TiLa2SrO6 (R-3) by GGA-PBEsol => formation enthalpy -3.29 eV/atom
ZnBaGeS4 (P21/m) by r²SCAN => median energy of optical transitions 6.588 eV
Pb2CdBr6 (P-31m) by r2SCAN+rVV10 => average volume per atom 33.5 Å³/atom
Al3CuLiNiY3 (P-62c) by GGA-PBEsol => average volume per atom 18.9 Å³/atom
Ba2CoCuN (P4/mmm) by HSE => lowest optical phonon frequency at Γ (imaginary shown as negative) 48.41 cm^-1
Co3LiC (Pm-3m) by PBEsol+SOC => net spin moment 0.40 μB per atom
Ru2InP (Cmcm), constrained to the MgRu2P lattice by LDA => density of electronic states g(E) within roughly 0.2 eV on either side of the Fermi level 0.707 states/eV per atom
Fe3Ta2Zr (P4/mmm), under biaxial strain of -1.2% in the (001) plane by PET-OMat-S (machine-learned potential) => average volume per atom 14.7 Å³/atom
TiWPtCu (Pm) by r²SCAN => average volume per atom 14.8 Å³/atom
HfNa2BaSe4 (I-42m) by r²SCAN => electron effective mass m* 2.42 m0
VHf2S6 (R-3), under 2 GPa pressure by rev-vdW-DF2 => spin polarization near the Fermi level 93.47 %, largest atomic spin magnetic moment 1.017 μ_B
AlFeMnMo (F-43m) by PET-OMat-S (machine-learned potential) => G_Hill 114.7 GPa, Young's modulus (Voigt–Reuss–Hill average) 294.8 GPa, elastic stiffness c11 384.1 GPa, elastic stiffness c12 152.1 GPa, elastic stiffness c44 113.7 GPa, Poisson's ratio (Hill) 0.286
Ni4PdCo2Pt (Pmmm) by MS-PBEl (remark: doubtful: the cells may be in different spin or electronic states, so their differences needn't come from the stated change) => net spin moment 0.96 μB per atom
Ge2Sn3ZnO6 (P4mm), under 0.5 GPa pressure by r2SCAN+rVV10 => ΔV/V0 -1.521 %
silane (I-43m) by HSE06+D3 (remark: doubtful: two programs disagree under rVV10) => cell length a 5.202 angstrom
alpha-quartz germanium dioxide, +1.5% [1-100] uniaxial strain by GGA-PBEsol => strain energy Es 0.285 meV/atom, uniaxial normal stress (compression negative) 0.652 GPa
PbGe3 (P-4m2), constrained to the SnGe3 lattice by r²SCAN (remark: without LO-TO splitting) => ω_max(Γ) 264 cm^-1
Sb3S4 (P63/m) by PET-OMAD-S (machine-learned potential) => incompressibility 37 GPa
FePb2TaO6 (I4/m) by PBEsol+SOC (remark: not the ground state) => largest atomic spin magnetic moment 3.984 μ_B, largest magnitude of the atomic orbital moment μL 0.021 μ_B [experiment: FePb2TaO6 (alloy, R3m): ordered moment 3.08 μB (for Fe, 10 K, neutron powder diffraction)]
Föppl-structure lithium peroxide, under biaxial strain of -4.5% in the (10-10) plane by HSE => calculated band-gap energy 4.89 eV [experiment: unstrained LiO (P63/mmc): optical gap 3.0 eV (powder, 295 K, UV/Vis diffuse reflectance)]
AlGa3In2As6 (C222), under biaxial strain of +1.5% in the (001) plane by r²SCAN => average volume per atom 25.0 Å³/atom
CdSc4Ir2 (R-3m) by GGA-PBEsol => average volume per atom 19.3 Å³/atom
MoPtS4 (C2/m) by rev-vdW-DF2 => formation enthalpy -0.47 eV/atom
B4P2BiSb (P3m1) by HSE (remark: doubtful) => calculated band-gap energy 0.21 eV
Ni4Zr3Ge2Si2 (Immm), under biaxial strain of +2% in the (010) plane by GGA-PBEsol => average volume per atom 14.7 Å³/atom
calcium tungstate (I41/a) by GGA-PBEsol => average volume per atom 12.8 Å³/atom [experiment: volume 13.04 Å³/atom (298 K, diffraction)]
GaZnCu2Te4 (I-4) by r²SCAN => calculated band-gap energy 0.00 eV
GaCo4Fe (C2/m) by TM (remark: doubtful: it includes the strain energy of another functional's geometry) => formation enthalpy -0.13 eV/atom
β-CdUO4 by HISS => calculated min. direct gap 4.859 eV
chromium sulfide chloride (Pmmn), under biaxial strain of +0.5% in the (001) plane by LDA => net spin moment 1.00 μB per atom
ScFe4Ga (F-43m), spins tetrahedral by HSE => calculated band-gap energy 0.00 eV
AuFe (Pm-3m) by GAM (remark: not the ground state) => average volume per atom 16.1 Å³/atom